Simulation summary

At the HSEsol level, Ag₄Cu₄Al₈OTe₁₅ (#1) shows an enthalpy of formation of -0.55 eV/atom.

According to PBEsol, a (130)-oriented surface of Sc₄TeS₂ (#63) has a specific surface energy of 0.78 J/m^2.

At the r2SCAN+rVV10 level, a (113̄)-oriented surface of Ba₃SrRu₂O₉ (#15) (remark: perhaps lowered by a distortion) shows a specific surface energy of 1.22 J/m^2.

At the r2SCAN level, ordered Mg₀.₇₅Zn₀.₂₅Te (#121) shows an enthalpy of formation of -0.93 eV/atom.

At the r2SCAN level, Sc₂Mn₂C₃ (#12) shows a total magnetic moment per atom of 0.00 μ_B/atom.

At the HSE06 level, ordered Cd₀.₂Zn₀.₈Se (#119) shows a calculated direct gap Eg^dir of 2.17 eV. Measurements on Cd0.2Zn0.8Se (alloy, zincblende, F-43m) find a band gap of 2.37 eV (film, 300 K, spectroscopic ellipsometry).

At the r2SCAN level, a (001)-oriented surface of cubic perovskite SrVO₃ shows an Ead (intact H₂, r2SCAN) of -0.11 eV.

According to r2SCAN, ordered W₀.₈₇₅Mo₀.₁₂₅ (#123) has a volume of 15.9 A^3/atom.

At the r2SCAN level, TlNi₂Se₂ (#139) shows a total magnetic moment per atom of 0.00 μ_B/atom.

According to HSE06, AsTeSe (#12) has a calculated band gap of 0.43 eV.

According to HSEsol, Pb7Ga16SnTe16Se16 (C2) has a total magnetic moment per atom of 0.00 μ_B/atom.

According to r2SCAN, CoMo17N36 (R3m) (remark: the magnetic order is undecided) has a largest atomic magnetic moment of 2.28 μ_B, a volume magnetization μ0M of 0.00 T, an unsigned degree of spin polarisation at EF of 0.00 % and a FM stabilisation energy against the most favourable competing order of -4 meV per magnetic atom.

According to r2SCAN, Ba₃Sn₂P₄ (#14) has a K0 of 41 GPa.

At the r2SCAN+U level, monoclinic Li₂Fe(SO₄)₂ shows a K0 of 49 GPa.

At the HSE06+D3 level, ordered CdTe₀.₂₅S₀.₇₅ (#25) shows a calculated band gap of 1.39 eV.

At the r2SCAN level, Nb₅N₆ (#193) shows a density ρ of 7.45 g/cm3, an E_hull (compound itself excluded from the hull) of -33 meV atom⁻¹, a crystal binding energy relative to isolated atoms of 6.82 eV/atom and an electronic DOS g(EF) of 0.41 per eV per atom.

According to r2SCAN+rVV10, a (210)-oriented surface of MgGa₂GeN₄ (#31) has a specific surface energy of 2.09 J/m^2.

At the RPBE level, a (0001)-oriented surface of Ca₂Mg₂Zn₁₅ (#166) (remark: relaxed again to a volume 9% larger than its try's) shows a RPBE-calculated hydrogen adsorption energy ΔE_H* of -0.04 eV.

At the r2SCAN level, Sr₇Mn₄O₁₃ (#14) shows a largest atomic magnetic moment of 2.94 μ_B, a volume magnetization μ0M of 0.00 T and a FM stabilisation energy against the most favourable competing order of -161 meV per magnetic atom.

At the r2SCAN level, cuspidine-type La₄Ga₂O₉ shows a volume of 16.3 A^3/atom. Experiment gives it a volume of 16.34 Å³/atom (diffraction).

At the r2SCAN level, a (105)-oriented surface of GdSi₂ (#141) shows a work function Φ of 3.85 eV.

According to r2SCAN+D3, TiTe7S16 (R-3m) has an average sound velocity vm of 2.10 km s⁻¹, a maximum speed of sound in any direction of 5.16 km s⁻¹, a minimum sound velocity over all directions of 1.33 km s⁻¹, a characteristic acoustic impedance of the polycrystalline material of 15.6 MRayl and a Cahill–Watson–Pohl κL,min at room temperature of 0.51 W/m-K.

At the RPBE level, a (112̄0)-oriented surface of hexagonal MnNiGa (remark: on (11−20), next to Ga, Mn and Ni) shows a dissociative adsorption barrier of gas-phase N₂ (RPBE) of 1.76 eV and a RPBE energy of the N₂ dissociation transition state relative to the gas-phase molecule and clean surface of 1.756 eV.

At the r2SCAN level, Y₁₂Co₆Te (#204) shows an elastic shear modulus of 27 GPa and a Young's modulus E of 68 GPa.